First-principles data

At the DFT-HSE06 level, Sc2PBi (P63/mmc, no. 194) (under 1.5 GPa) (remark: without LO-TO splitting) shows a top optical phonon of 299 cm⁻¹.

At the DFT-PBEsol level, NaCl-type BaO (remark: without LO-TO splitting) shows a top optical phonon of 78 cm⁻¹. Measurements on BaO (Fm-3m) find a highest zone-centre phonon of 146 cm⁻¹ (infrared TO mode).

According to DFT-PBEsol, ordered GaP0.8Sb0.2 (Imm2, no. 44) (+1% equibiaxial strain in (100), other strain components zero) (remark: without LO-TO splitting) has a top optical phonon of 364 cm⁻¹.

At the DFT-r2SCAN level, ThAg2K2S4 (C2/m, no. 12) (uniaxially strained by +0.8% along [100]) (remark: without LO-TO splitting) shows a top optical phonon of 283 cm⁻¹.

According to DFT-r2SCAN, La2Ge2Se (R-3m, no. 166) (remark: without LO-TO splitting) has a top optical phonon of 167 cm⁻¹.

According to r²SCAN+rVV10, Ni2Te (Cmcm, no. 63) ((010) plane strained biaxially by +1.5%) (remark: without LO-TO splitting) has a top optical phonon of 275 cm⁻¹.

According to DFT-HSE06, La2Zn (Cmcm, no. 63) (remark: without LO-TO splitting) has a top optical phonon of 124 cm⁻¹.

At the PET-OMAD-S+D3(BJ) (machine-learned potential) level, N2O (Pnma, no. 62) (under 2 GPa) (remark: without LO-TO splitting) shows a top optical phonon of 2353 cm⁻¹.

According to r²SCAN+D3(BJ), InAsSb2Se2Te4 (Pm) (remark: without LO-TO splitting) has a top optical phonon of 193 cm⁻¹.

According to HSEsol, Al2Ag2La (I4/mmm, no. 139) (under 3 GPa) (remark: without LO-TO splitting) has a top optical phonon of 367 cm⁻¹.

At the SevenNet-0 (machine-learned potential) level, PtRhIr2 (I-4m2, no. 119) (remark: without LO-TO splitting) shows a top optical phonon of 145 cm⁻¹.

At the PET-OMat-S (machine-learned potential) level, PdHf2Si2 (Immm, no. 71) (under 3 GPa) (remark: without LO-TO splitting) shows a top optical phonon of 449 cm⁻¹.

At the PET-OMAD-S (machine-learned potential) level, ScBiO3 (Cc) (remark: without LO-TO splitting) shows a top optical phonon of 646 cm⁻¹.

According to r²SCAN+D3(BJ), Ba2GaO3Br (P4/nmm) (on the lattice of Ba2InO3Br) (remark: without LO-TO splitting) has a top optical phonon of 646 cm⁻¹.

At the DFT-r2SCAN level, rhombohedral Al4C3 (R-3m, no. 166) (uniaxially strained by -1% along [1-100]) (remark: without LO-TO splitting) shows a top optical phonon of 886 cm⁻¹. In the lab, unstrained Al4C3 (R-3m) shows a highest zone-centre phonon of 864.4 cm⁻¹ (powder, Raman).

According to AM05, RbLiMoO4 (I-4) (remark: without LO-TO splitting) has a top optical phonon of 913 cm⁻¹.

According to r²SCAN+rVV10, Ge2In2STe4 (P-3m1) (on the lattice of Sn2In2STe4) (remark: without LO-TO splitting) has a top optical phonon of 188 cm⁻¹.

According to PET-MAD-S 1.6 (machine-learned potential), ordered TiSi0.75Ge0.25 (Cmmm, no. 65) (remark: without LO-TO splitting) has a top optical phonon of 393 cm⁻¹.

At the PET-OMat-S+D3(BJ) (machine-learned potential) level, Ag3K2CsSb2 (R-3m, no. 166) (remark: without LO-TO splitting) shows a top optical phonon of 199 cm⁻¹.

At the N12 level, BiAuS2 (R-3m, no. 166) ((0001) plane strained biaxially by -0.75%) (remark: without LO-TO splitting) shows a top optical phonon of 385 cm⁻¹.

According to r²SCAN+rVV10, Ge2Bi2Se5 (R3m) (remark: without LO-TO splitting) has a top optical phonon of 211 cm⁻¹.

At the DFT-PBEsol level, CuGdOSe (P4/nmm, no. 129) (uniaxially strained by +0.75% along [100]) (remark: without LO-TO splitting) shows a top optical phonon of 494 cm⁻¹.

At the DFT-PBEsol level, chalcopyrite-type CuPN2 (remark: without LO-TO splitting) shows a top optical phonon of 980 cm⁻¹.

At the DFT-r2SCAN level, IrFe4 (I4/m, no. 87) (remark: without LO-TO splitting) shows a top optical phonon of 300 cm⁻¹.

At the DFT-HSE06 level, NiZr2Y (P4mm, no. 99) (remark: without LO-TO splitting) shows a top optical phonon of 207 cm⁻¹.

According to DFT-HSE06, orthorhombic RuB2 (remark: without LO-TO splitting) has a top optical phonon of 856 cm⁻¹.

According to DFT-r2SCAN, HfZrZnIn (I4/mmm) (remark: without LO-TO splitting) has a top optical phonon of 206 cm⁻¹.

According to SevenNet-l3i5 (machine-learned potential), Ca3GeO5 (P-43m, no. 215) (remark: without LO-TO splitting) has a top optical phonon of 734 cm⁻¹.

At the PET-OMat-S (machine-learned potential) level, InCuTi2 (P4/mmm, no. 123) (remark: without LO-TO splitting) shows a top optical phonon of 262 cm⁻¹.

According to DFT-HSE06, VRu2Zn (P4/mmm) (at 4 GPa) (remark: without LO-TO splitting) has a top optical phonon of 305 cm⁻¹.

At the DFT-r2SCAN level, MoCr3Nb2 (R-3m, no. 166) ((0001) plane strained biaxially by +0.5%) (remark: without LO-TO splitting) shows a top optical phonon of 392 cm⁻¹.

At the DFT-PBEsol level, NiIrMnTa (Pmmm, no. 47) (remark: without LO-TO splitting) shows a top optical phonon of 256 cm⁻¹.